DFT results

InGa2P3 [I-4m2, no. 119], -3.6% strain applied along the [100] axis / rev-vdW-DF2 / hole mass (harmonic mean over directions) 0.154 m_e / energy relative to the unstrained cell 10.47 meV/atom / uniaxial stress, positive in tension -4.284 GPa
AlP3N4 [Imm2] / PBE+D3(BJ) / density 2.917 g/cm³ / mean distance to the nearest neighbour 1.705 Å / lattice constant a 3.255 Å / lattice constant b 13.21 Å / lattice constant c 4.659 Å / mean distance from the P site to its 3 nearest neighbours 1.785 Å
B2 PdCu [Pm-3m, no. 221], under an applied pressure of 6 GPa / MACE-MPA-0 (machine-learned potential) / volume 13.3 Å³/atom [expt.: PdCu (Pm-3m) at ambient pressure: volume 13.34 Å³/atom (diffraction)]
CuAl2B6 [C2/m] / GGA-PBEsol / density of states within about 0.2 eV of the Fermi level 0.184 states/eV per atom